Calculated properties

FeBaF4 [Cmc21, orthorhombic] by DFT-r2SCAN → atomisation energy per atom 4.99 eV/atom
fluorite CdF2 [Fm-3m] by r2SCAN0 → θ_Debye 342 K [expt.: Debye temperature = 328 K]
iseite (Mo3Mn2O8) by revTPSS → cell volume per atom 11.4 Å³ per atom [expt.: volume = 11.48 Å³/atom (293 K, diffraction)]
ZrLi2F6 [P-31m, trigonal] by r2SCAN0 (remark: the highest of several in any direction) → longitudinal optical phonon frequency at the Γ point 650 cm⁻¹
chalcopyrite CuInSe2 [I-42d] by LAK → shear modulus (isotropic average) 23.4 GPa, isotropic Young's modulus 61.6 GPa, aggregate Poisson's ratio 0.316, C11 76.5 GPa, C12 44.1 GPa, C13 46.5 GPa [expt.: shear modulus = 21.81 GPa (polycrystal, 295 K, from pulse-echo speeds of sound), Young's modulus = 58.94 GPa (polycrystal, 295 K, from pulse-echo speeds of sound), Poisson's ratio = 0.35 (polycrystal, 295 K, from pulse-echo speeds of sound)]
defect chalcopyrite In2HgTe4 by optB88-vdW → cell volume per atom 36.2 Å³ per atom [expt.: volume = 33.81 Å³/atom (diffraction)]
InLi [Fd-3m, cubic] by MS2 → formation enthalpy -0.29 eV/atom
B1 HfN by RPBE → formation enthalpy -1.46 eV/atom [expt.: formation enthalpy = -88.24 kcal/mol, or -1.913 eV/atom (cubic)]
sillenite-type Bi12SiO20 by rVV10 → cell volume per atom 16.3 Å³ per atom [expt.: volume = 15.63 Å³/atom (diffraction)]
tetragonal TlSe [I4/mcm] by MS2 → formation enthalpy -0.26 eV/atom [expt.: formation enthalpy = -61.3 kJ/mol, or -0.318 eV/atom (298 K)]
scheelite-type NaIO4 [I41/a] by revPBE+D3 → εs 8.4 [expt.: static permittivity = 6.3 (scheelite structure, polycrystal, 298 K)]
euclase (BeAlSiO5H) by revPBE+D3 → computed energy gap 5.71 eV
CoP3 skutterudite by DFT-HSE06 → computed energy gap 0.00 eV [expt.: band gap = 0.43 eV (skutterudite, 298 K)]
wurtzite CdSe [P63mc] by r2SCAN+D3 → highest phonon frequency as q → 0 including the nonanalytic term 207 cm⁻¹ [expt.: zone-centre LO phonon = 210 cm⁻¹ (bulk, Raman)]
rutile MnF2 by revPBE → highest phonon frequency as q → 0 including the nonanalytic term 433 cm⁻¹
spinel MnCr2S4 [Fd-3m] by r2SCAN0 → computed energy gap 2.89 eV